{"compound": "NaTiO3", "space_group": "P4mm", "method": "PW91", "lowest zone-center optical phonon frequency (negative if imaginary) [1/cm]": 75.79}
{"compound": "Nb6CoCu", "space_group": "Pm-3", "method": "LDA", "remark": "doubtful: the average over energy may be far from the value at the Fermi level itself, and can even change the other way", "average DOS within approximately ±0.2 eV of the Fermi level [states/eV per atom]": 0.950}
{"compound": "CoCu2Al", "space_group": "P4/mmm", "method": "MACE-MPA-0 (machine-learned potential)", "remark": "without LO-TO splitting", "highest optical phonon frequency at Γ [1/cm]": 276}
{"compound": "Ru4Sn3Si", "space_group": "R3", "method": "GGA-PBE", "remark": "without LO-TO splitting", "highest optical phonon frequency at Γ [1/cm]": 344}
{"compound": "CaTiO3", "space_group": "R-3", "method": "r²SCAN", "lowest zone-center optical phonon frequency (negative if imaginary) [1/cm]": 190.1, "relative permittivity εr (electronic contribution, averaged over directions)": 4.358, "direction-averaged n(0)": 2.087, "extraordinary minus ordinary refractive index": -0.225, "experiment": "CaTiO3 (Pnma): electronic permittivity 6 (300 K); CaTiO3 (perovskite, Pnma): refractive index 2.38 (at 589 nm, mean index), size of the birefringence 0.017 (at 589 nm)"}
{"compound": "K2Se", "space_group": "P6_3/mmc", "system": "in the K2S lattice", "method": "LDA", "⟨dNN⟩ [angstrom]": 3.103, "average Se-site bond length (3 nearest neighbors) [angstrom]": 2.959}
{"compound": "MgCd4Se2Te3", "space_group": "I-4m2", "system": "-0.75% uniaxial strain along [110]", "method": "LDA", "average electron effective mass [m_e]": 0.07}
{"compound": "GeSi11", "space_group": "Cm", "system": "+2.4% biaxial strain in the (001) plane", "method": "HSE06@PBE", "computed lowest direct bandgap [eV]": 1.325}
{"compound": "monoclinic InGaO3", "system": "(001) plane strained biaxially by +3%", "method": "PET-OMat-S+D3(BJ) (machine-learned potential)", "volume per atom [Å³ per atom]": 13.1, "experiment": "unstrained InGaO3 (P63/mmc): volume 11.42 Å³/atom (diffraction)"}
{"compound": "WO2", "system": "sheet", "method": "rSCAN", "ionization potential [eV]": 6.64}
{"compound": "CoB", "space_group": "Pnma", "system": "-2.4% strain applied along the [100] axis", "method": "GGA-PBEsol", "unit cell dimension a [angstrom]": 4.973, "length of lattice vector b [angstrom]": 3.080, "lattice constant c [angstrom]": 3.917, "volumetric mass density [g/cm3]": 7.722, "⟨dNN⟩ [angstrom]": 1.954, "smallest first-neighbour distance of boron [angstrom]": 1.862, "experiment": "CoB (Pnma): a = 5.25, b = 3.042, c = 3.956 Å (powder X-ray diffraction, on the paper's own axes); unstrained CoB (Pnma): density 7.32 g/cm³ (theoretical density)"}
{"compound": "HfSnMoS6", "system": "two-dimensional (2D) nanosheet", "method": "r²SCAN", "ionization potential [eV]": 5.84}